First-principles data

According to DFT-r2SCAN, cubic MoFeSn (space group F-43m) has an average Bader charge of Mo of 0.53 e, an average Bader charge of Fe of -0.60 e and an average Bader charge of Sn of 0.07 e.

According to DFT-r2SCAN, monoclinic AgCuO2 (space group P2_1/c) has a volume per atom of 12 Å³ per atom. Experiment gives it a volume of 11.88 Å³/atom (diffraction).

At the DFT-r2SCAN level, Ba2Pd (space group Pnma) shows a wavelength of the dip in R(λ) of 620 nm and a reflectance at the dip of 36 %.

According to DFT-HSE06, CsNaPtF6 (space group P312) has a theoretical smallest direct band-gap energy Eg,dir of 5.11 eV, a theoretical band gap including spin-orbit coupling of 4.77 eV and a theoretical lowest direct bandgap including spin-orbit interaction of 4.80 eV.